DFT results

formula, symmetry, theory, result, expt.
tetragonal tungsten dioxide, "I4_1/amd, no. 141", r2SCAN, volume per atom 10.7 Å3/atom, WO2 (P21/c): volume 11.09 Å³/atom (diffraction)
tetragonal intermetallic Mg2Zn, "I4/mmm, no. 139", "r2SCAN, from the optical spectrum", Drude plasma energy ħω_p 8.51 eV, -
hexagonal gold gallium antimonide Au3GaSb2, "P-62m, no. 189", "r2SCAN+rVV10, for the best-conducting or the mean polarisation", first plasmon energy E_p (best-conducting or mean polarisation) 12.22 eV, -
Ca2Pd2Au, Immm, r2SCAN, "minimum over directions of the r2SCAN phonon-limited resistivity ρ at 300 K 7.31 μΩ cm; maximum-to-minimum directional resistivity ratio from the r²SCAN functional 2.21; ρ_ph(77 K) from Ziman's formula with r2SCAN 2.09 μΩ cm; r2SCAN relative temperature coefficient of the electron-phonon resistivity, d(ln ρ)/dT, at 300 K 0.344 % per K; Drude relaxation time at 300 K (r2SCAN) 22.9 fs; r2SCAN plasma frequency 4.66 eV", -